Within DFT-r2SCAN, Zr₆ZnSb₂ [P6̄2m, No. 189] is found to have an a-axis lattice constant of 7.700 Å, a c lattice constant of 3.851 Å, a D_calc of 7.191 g/cm3, a mean nearest-neighbour (NN) spacing of 2.866 Å, a minimum first-shell distance around Zr of 2.688 Å and a longest Zr–X distance (X = first-shell neighbor) of 3.327 Å.

Within DFT-r2SCAN, CdSn₄Se₅ [I4/m, No. 87] (pressurized to 4.5 GPa) is found to have an a-axis lattice constant of 9.200 Å, a c lattice constant of 5.844 Å, a D_calc of 6.594 g/cm3, a mean nearest-neighbour (NN) spacing of 2.849 Å, a minimum first-shell distance around Cd of 2.810 Å and a longest Cd–X distance (X = first-shell neighbor) of 2.922 Å.

Experimentally, La2NiSb (Pnma) has a = 8.256, b = 4.522, c = 11.955 Å (powder and single-crystal X-ray diffraction, on the paper's own axes). La2NiSb [Pnma] (+1% uniaxial strain along [001]) was studied in DFT-r2SCAN, where its a-axis lattice constant equals 8.252 Å, its cell length b equals 4.577 Å, its c lattice constant equals 11.86 Å, its D_calc equals 6.797 g/cm3, its mean nearest-neighbour (NN) spacing equals 2.725 Å and its minimum first-shell distance around La equals 2.711 Å.

Cd₅MgSe₄Te₂ [P3m1, No. 156] (uniaxial [112̄0] strain of -0.8%) was studied in DFT-HSE06, where its a-axis lattice constant equals 4.430 Å, its c lattice constant equals 21.66 Å, its D_calc equals 5.250 g/cm3, its mean nearest-neighbour (NN) spacing equals 2.679 Å, its minimum first-shell distance around Se equals 2.577 Å and its longest Se–X distance (X = first-shell neighbor) equals 2.688 Å.

Within DFT-HSE06, silver thiophosphate (Ag₃PS₄) [I4̄2m, No. 121] ((001) plane strained biaxially by -3%) is found to have an a-axis lattice constant of 5.520 Å, a c lattice constant of 11.32 Å, a D_calc of 4.649 g/cm3, a mean nearest-neighbour (NN) spacing of 2.237 Å, a minimum first-shell distance around P of 2.046 Å and a longest P–X distance (X = first-shell neighbor) of 2.046 Å.

ZrTaSn₂S₈ [P2/m, No. 10] ((100) plane strained biaxially by -1.2%) was studied in r2SCAN+D3(BJ), where its a-axis lattice constant equals 8.775 Å, its cell length b equals 3.540 Å, its c lattice constant equals 8.622 Å, its D_calc equals 4.773 g/cm3, its mean nearest-neighbour (NN) spacing equals 2.509 Å and its minimum first-shell distance around Ta equals 2.455 Å.

Nb6Cr2Sn [Imm2] (+3% biaxial strain in the (001) plane) was studied in DFT-r2SCAN, where its a-axis lattice constant equals 3.343 Å, its cell length b equals 9.877 Å, its c lattice constant equals 9.497 Å, its D_calc equals 8.262 g/cm3, its mean nearest-neighbour (NN) spacing equals 2.724 Å and its minimum first-shell distance around Nb equals 2.629 Å.

Within DFT-PBEsol, MnCo5Ga2 [I4/mmm] (-2% biaxial strain in the (110) plane) is found to have an a-axis lattice constant of 4.037 Å, a c lattice constant of 11.04 Å, a D_calc of 9.035 g/cm3, a mean nearest-neighbour (NN) spacing of 2.433 Å, a minimum first-shell distance around Ga of 2.466 Å and a longest Ga–X distance (X = first-shell neighbor) of 2.473 Å.

Within DFT-r2SCAN, ScCu3O6 [Cmmm] (-0.5% uniaxial strain along [010]) is found to have an a-axis lattice constant of 6.731 Å, a cell length b of 9.530 Å, a c lattice constant of 3.177 Å, a D_calc of 5.405 g/cm3, a mean nearest-neighbour (NN) spacing of 1.893 Å and a minimum first-shell distance around Cu of 1.815 Å.

Within DFT-PBEsol, IrNi₅ [P6̄2m, No. 189] is found to have an a-axis lattice constant of 4.334 Å, a c lattice constant of 4.104 Å, a D_calc of 12.08 g/cm3, a mean nearest-neighbour (NN) spacing of 2.497 Å, a minimum first-shell distance around Ni of 2.491 Å and a longest Ni–X distance (X = first-shell neighbor) of 2.524 Å.

Within DFT-PBEsol, Ti₄CrC₂N₃ [I4mm, No. 107] (remark: not the ground state) is found to have an a-axis lattice constant of 2.963 Å, a c lattice constant of 20.99 Å, a D_calc of 5.577 g/cm3 and a mean nearest-neighbour (NN) spacing of 2.068 Å.

Within DFT-HSE06, Al3GaBP5 [Cm] (-2% uniaxial strain along [001]) is found to have an a-axis lattice constant of 19.57 Å, a cell length b of 3.729 Å, a c lattice constant of 5.202 Å, a D_calc of 2.870 g/cm3, a mean nearest-neighbour (NN) spacing of 2.206 Å and a minimum first-shell distance around B of 1.979 Å.

Within r2SCAN+D3(BJ), Ga₃AlSe₃S [P3m1, No. 156] (pressurized to 1.5 GPa) is found to have an a-axis lattice constant of 3.678 Å, a c lattice constant of 31.11 Å, a D_calc of 4.604 g/cm3, a mean nearest-neighbour (NN) spacing of 2.405 Å, a minimum first-shell distance around Ga of 2.352 Å and a longest Ga–X distance (X = first-shell neighbor) of 2.475 Å.

Experimentally, unstrained WB (tetragonal, I41/amd) has a density of 15.73 g/cm³. Experimentally, unstrained WB (α-MoB type, tetragonal, I41/amd) has a = 3.115, c = 16.92 Å. Within DFT-r2SCAN, alpha-WB [I41/amd] (+0.5% biaxial strain in the (110) plane) is found to have an a-axis lattice constant of 3.136 Å, a c lattice constant of 16.99 Å, a D_calc of 15.48 g/cm3, a mean nearest-neighbour (NN) spacing of 2.102 Å, a minimum first-shell distance around B of 1.889 Å and a longest B–X distance (X = first-shell neighbor) of 1.889 Å.

Experimentally, ZrFe2 (Fd-3m) has a = 7.074 Å (C15 Laves, polycrystal, X-ray diffraction) and a density of 7.7 g/cm³. Within DFT-PBEsol, C15 ZrFe₂ is found to have an a-axis lattice constant of 6.918 Å, a D_calc of 8.141 g/cm3, a mean nearest-neighbour (NN) spacing of 2.587 Å, a minimum first-shell distance around Fe of 2.446 Å and a longest Fe–X distance (X = first-shell neighbor) of 2.446 Å.

Within DFT-HSE06, Zn₂SnGeN₄ [Pmn2₁, No. 31] is found to have an a-axis lattice constant of 6.483 Å, a cell length b of 5.720 Å, a c lattice constant of 5.332 Å, a D_calc of 6.350 g/cm3, a mean nearest-neighbour (NN) spacing of 1.929 Å and a minimum first-shell distance around Zn of 2.037 Å.

InAl₅As₄P₂ [P3m1, No. 156] was studied in DFT-HSE06, where its a-axis lattice constant equals 4.008 Å, its c lattice constant equals 19.75 Å, its D_calc equals 3.695 g/cm3, its mean nearest-neighbour (NN) spacing equals 2.432 Å, its minimum first-shell distance around As equals 2.454 Å and its longest As–X distance (X = first-shell neighbor) equals 2.636 Å.

In₂Al₄P₃Sb₃ [P3m1, No. 156] ((0001) plane strained biaxially by -2%) was studied in DFT-r2SCAN, where its a-axis lattice constant equals 4.125 Å, its c lattice constant equals 20.95 Å, its D_calc equals 4.280 g/cm3, its mean nearest-neighbour (NN) spacing equals 2.484 Å, its minimum first-shell distance around Al equals 2.353 Å and its longest Al–X distance (X = first-shell neighbor) equals 2.659 Å.

HgZn₄S₂Te₃ [R3m, No. 160] ((0001) plane strained biaxially by +1%) was studied in DFT-r2SCAN, where its a-axis lattice constant equals 4.221 Å, its c lattice constant equals 51.39 Å, its D_calc equals 5.712 g/cm3, its mean nearest-neighbour (NN) spacing equals 2.495 Å, its minimum first-shell distance around Hg equals 2.765 Å and its longest Hg–X distance (X = first-shell neighbor) equals 2.772 Å.

BaSrGeAs₂ [P2₁, No. 4] was studied in DFT-r2SCAN, where its a-axis lattice constant equals 7.573 Å, its cell length b equals 9.530 Å, its c lattice constant equals 8.636 Å, its D_calc equals 4.960 g/cm3, its mean nearest-neighbour (NN) spacing equals 2.717 Å and its angle between the a and c axes of the conventional cell equals 106.0 degrees.

Within DFT-PBEsol, μ-Nb₆Co₇ [R3̄m, No. 166] (uniaxial [0001] strain of +2%) is found to have an a-axis lattice constant of 4.781 Å, a c lattice constant of 26.19 Å, a D_calc of 9.319 g/cm3, a mean nearest-neighbour (NN) spacing of 2.509 Å, a minimum first-shell distance around Nb of 2.612 Å and a longest Nb–X distance (X = first-shell neighbor) of 3.089 Å.

When AgIn2 (I4/mcm) is measured, a = 6.87, c = 5.6 Å (γ, CuAl2 type (C16)). Within DFT-r2SCAN, phi-AgIn₂ [I4/mcm, No. 140] (remark: doubtful: the k-mesh, or the interpolation on it, may be too coarse) is found to have an a-axis lattice constant of 6.853 Å, a c lattice constant of 5.736 Å and a minimum first-shell distance around Ag of 2.868 Å.

Measurements on unstrained BaTiSe3 (2H-BaNiO3 type, P63/mmc) find a = 7.054, c = 6.033 Å. Within DFT-r2SCAN, barium titanium selenide (BaTiSe₃) [P6₃/mmc, No. 194] (uniaxial [0001] strain of +1%) is found to have an a-axis lattice constant of 7.072 Å, a c lattice constant of 6.116 Å, a D_calc of 5.292 g/cm3, a mean nearest-neighbour (NN) spacing of 2.757 Å, a minimum first-shell distance around Ba of 3.536 Å and a longest Ba–X distance (X = first-shell neighbor) of 3.669 Å.

Within DFT-r2SCAN, CaSnS₂ [P4/mmm, No. 123] is found to have an a-axis lattice constant of 4.076 Å, a c lattice constant of 5.764 Å, a D_calc of 3.866 g/cm3 and a mean nearest-neighbour (NN) spacing of 2.882 Å.